1. trigonal C1 Ge3 Sn4 in P3m1: SevenNet-l3i5 (machine-learned potential) shear modulus (Hill average) 15.30 GPa, Young's modulus (Hill average) 41.92 GPa, elastic constant C11 67.24 GPa, elastic constant C12 35.45 GPa, elastic constant C13 49.49 GPa, elastic constant C33 102.9 GPa
2. NiPt7Sn in Imm2: MACE-MPA-0 (machine-learned potential) shear modulus (Hill average) 48.59 GPa, Young's modulus (Hill average) 135.7 GPa, Poisson's ratio (Hill average) 0.397, longitudinal speed of sound in a polycrystal 3.950 km/s, transverse speed of sound in a polycrystal 1.635 km/s, elastic Debye temperature 220.1 K
3. tetragonal Ba1 F1 Ge1 Sc1 in P4/nmm: DFT (r2SCAN) shear modulus (Hill average) 22.96 GPa, Young's modulus (Hill average) 58.41 GPa, elastic constant C11 92.95 GPa, elastic constant C12 20.85 GPa, elastic constant C13 31.15 GPa
4. tetragonal Hf1 Si1 Ti1 in P4/nmm: PET-MAD-S 1.6 (machine-learned potential) shear modulus (Hill average) 57.05 GPa, Young's modulus (Hill average) 147.8 GPa, elastic constant C11 154.8 GPa, elastic constant C12 116.1 GPa, elastic constant C13 76.63 GPa, elastic constant C33 239.2 GPa
5. o-Zr<sub>3</sub>N<sub>4</sub>: DFT-PBEsol shear modulus (Hill average) 96.86 GPa, Young's modulus (Hill average) 251.8 GPa, Poisson's ratio (Hill average) 0.300, longitudinal speed of sound in a polycrystal 7.253 km/s, transverse speed of sound in a polycrystal 3.877 km/s; vs lab value: Zr3N4 (Pnma): Young's modulus 171.5 GPa (film, mean of five paired hardness and modulus readings)
6. orthorhombic Cd1 Pb1 S4 Sn2 in Cmmm: vdW-DF-cx shear modulus (Hill average) 26.95 GPa, Young's modulus (Hill average) 70.95 GPa, Poisson's ratio (Hill average) 0.316, longitudinal speed of sound in a polycrystal 4.088 km/s, transverse speed of sound in a polycrystal 2.119 km/s, elastic Debye temperature 245.9 K
7. Mn2SiGe in P21: PET-OMat-S (machine-learned potential) shear modulus (Hill average) 96.58 GPa, Young's modulus (Hill average) 224.1 GPa, Poisson's ratio (Hill average) 0.160, longitudinal speed of sound in a polycrystal 5.855 km/s, transverse speed of sound in a polycrystal 3.724 km/s, elastic Debye temperature 524.5 K
8. Ca2SeF2 in P-3m1: DFT (LDA) shear modulus (Hill average) 41.26 GPa, Young's modulus (Hill average) 104.3 GPa, elastic constant C11 113.5 GPa, elastic constant C12 42.67 GPa, elastic constant C13 53.46 GPa